Computed values

Q: What does DFT-r2SCAN give for YSc$_2$Rh$_3$ (space group P4/mmm)?
A: The theoretical energy band gap is 0.00 eV.

Task: estimate the DFT-PBEsol result for YAlN2 (space group P3m1).
Answer: electron effective mass m* 0.25 m0

Task: estimate the DFT-PBEsol result for Au$_2$SnSSe$_2$ (space group Cmc2$_1$) (remark: doubtful).
Answer: hole conductivity effective mass (directional harmonic mean) 1.034 m0

Task: estimate the DFT-PBEsol result for LaScS$_2$ (space group R$\bar{3}$m).
Answer: lowest optical phonon frequency at Γ (imaginary shown as negative) 134.1 cm-1, phonon-limited basal-plane resistivity at 300 K 17.40 micro-ohm cm, phonon-induced electrical resistivity in the c direction at 300 K 15.52 micro-ohm cm, electron-phonon coupling strength λ 0.352 and electronic mean free path ℓ at 300 K 7.677 nm

Q: What does DFT-PBEsol give for Ag2ZnSiS2Se2 (space group Fmm2)?
A: The bulk modulus is 67 GPa.

Task: estimate the DFT-r2SCAN result for Sb2B3P4As (space group R3m).
Answer: D(E) averaged from about 0.2 eV below to about 0.2 eV above E$_F$ 0.255 states/eV per atom

Q: What does HSEsol give for tantalum diphosphide (space group P6/mmm)?
A: The theoretical energy band gap is 0.00 eV.

Q: What does DFT-r2SCAN give for beta-beryllia ((110)-plane biaxial strain: +4.5%)?
A: The lowest optical phonon frequency at Γ (imaginary shown as negative) is 202.5 cm-1, the one-third of the trace of the high-frequency dielectric tensor is 2.907 and the n$_∞$ (orientational average) is 1.705.
Measurements on unstrained BeO (P63mc) find an electronic permittivity of 3 (optical dielectric constant). Measurements on unstrained BeO (bromellite (wurtzite type), P63mc) find a refractive index of 1.719 (at 589 nm).

Q: What does PET-MAD-S 1.6+D3(BJ) (machine-learned potential) give for Cu$_2$SiO$_3$ (space group Cmc2$_1$) ((100)-plane biaxial strain: -0.8%) (remark: without LO-TO splitting)?
A: The ω$_{max}$(Γ) is 1157 cm-1.

Task: estimate the DFT-r2SCAN result for ZrGe (space group Pnma).
Answer: lowest optical phonon frequency at Γ (imaginary shown as negative) 102.7 cm-1

Q: What does DFT (LDA) give for Ba$_2$Fe$_2$Rh$_2$SbAs$_3$ (space group C2)?
A: The D(E) averaged from about 0.2 eV below to about 0.2 eV above E$_F$ is 0.604 states/eV per atom.

Task: estimate the HSEsol result for PdInAu$_2$Sn$_2$ (space group R3m).
Answer: theoretical energy band gap 0.00 eV

Q: What does rVV10 give for HfZrS$_2$Te$_2$ (space group Cm) ((100)-plane biaxial strain: +2%)?
A: The E$_{strain}$ is 6.513 meV per atom and the mean biaxial stress (tension positive) is 1.877 GPa.

Task: estimate the DFT-HSE06 result for MgPb$_2$SnSe$_4$ (space group C2/m) (under 3 GPa pressure).
Answer: lowest optical phonon frequency at Γ (imaginary shown as negative) 51.20 cm-1

Q: What does DFT-PBEsol give for Ti4CO (space group P2/m)?
A: The theoretical density is 4.938 g/cc, the ⟨d$_{NN}$⟩ is 2.092 angstrom, the lattice parameter a is 4.778 angstrom, the unit-cell parameter b is 2.974 angstrom, the unit cell dimension c is 5.196 angstrom and the conventional unit cell angle β is 91.70 °.

Task: estimate the DFT-PBEsol result for CsKSb$_2$O$_4$ (space group C2) (remark: doubtful: it relaxed to a cell whose proportions differ from the given one's by over 8%).
Answer: v$_L$ (polycrystal) 2.731 km s⁻¹, polycrystalline transverse sound velocity 1.520 km s⁻¹ and θ$_D$^el 179.4 K

Task: estimate the RS-DDH+SOC result for Ti3Si4C7 (space group R3m).
Answer: theoretical min. direct gap 1.748 eV

Q: What does DFT-r2SCAN give for Sr2FeNbO6 (space group Fm-3m) (remark: not the ground state)?
A: The E$_{form}$ is -2.86 eV atom⁻¹.

Task: estimate the DFT-PBEsol result for rock-salt ZrC (space group Fm-3m) (-1.5% biaxial strain in the (110) plane) (remark: without LO-TO splitting).
Answer: ω$_{max}$(Γ) 486 cm-1
In experiments on unstrained ZrC (Fm-3m), the zone-centre TO phonon is 13 THz (zone-centre optical mode, TO and LO not distinguished).

Q: What does WC give for LaGaGe (space group P6/mmm)?
A: The D(E) averaged from about 0.2 eV below to about 0.2 eV above E$_F$ is 0.304 states/eV per atom.

Task: estimate the DFT-PBEsol result for Cs$_2$SrZn$_2$Se$_4$ (space group C2/m).
Answer: electron effective mass m* 0.22 m0

Q: What does DFT-HSE06 give for NaSbSSe (space group R3m) (using the NaIrSSe cell parameters)?
A: The theoretical min. direct gap is 1.249 eV.

Task: estimate the DFT-PBEsol result for IrAl (space group P3m1).
Answer: E$_{form}$ -0.39 eV atom⁻¹
As measured, IrAl (Pm-3m) has a formation enthalpy of -185.5 kJ/mol (powder, direct synthesis calorimetry).

Task: estimate the PET-OMat-S (machine-learned potential) result for In$_2$GaP$_3$ (space group R3).
Answer: bulk modulus 62 GPa

Q: What does DFT-PBEsol give for Mg$_3$CuAl$_3$Ge$_2$ (space group P$\bar{6}$2m)?
A: The bulk modulus is 74 GPa.

Q: What does DFT-r2SCAN give for barium orthosilicate (space group I4/mmm)?
A: The theoretical density is 6.228 g/cc, the ⟨d$_{NN}$⟩ is 2.070 angstrom, the lattice parameter a is 3.882 angstrom, the unit cell dimension c is 12.98 angstrom and the mean distance between the barium site and the 9 closest atoms is 2.738 angstrom.
When Ba2SiO4 (Pnma) is measured, the density is 5.48 g/cm³ (Eu2+-activated phosphor).

Task: estimate the rVV10 result for Ca$_3$Tl$_3$SeS$_2$Cl$_3$ (space group Cm) (+1% strain applied along the [100] axis).
Answer: lowest optical phonon frequency at Γ (imaginary shown as negative) 41.31 cm-1

Q: What does DFT-r2SCAN give for BaLaNi2Sb2 (space group P-3m1)?
A: The atomic volume is 26.0 Å3/atom.

Task: estimate the MACE-MPA-0 (machine-learned potential) result for SrO4 (space group C2/c) (remark: doubtful: it relaxed to a cell whose proportions differ from the given one's by over 8%).
Answer: bulk modulus 52 GPa

Q: What does r2SCAN+SOC give for Sc3Bi2Se (space group Immm)?
A: The E$_{form}$ is -1.13 eV atom⁻¹.

Task: estimate the PET-OMat-S (machine-learned potential) result for Ti3Te2Se (space group R32).
Answer: polycrystalline shear modulus in the Voigt-Reuss-Hill approximation 64.36 GPa, E$_{VRH}$ 157.9 GPa, c$_{11}$ 149.4 GPa, c$_{12}$ 53.97 GPa, c$_{13}$ 64.30 GPa and c$_{33}$ 219.8 GPa

Q: What does DFT-PBEsol give for K$_3$LuTa$_2$O$_8$ (space group P$\bar{3}$m1)?
A: The theoretical min. direct gap is 4.301 eV.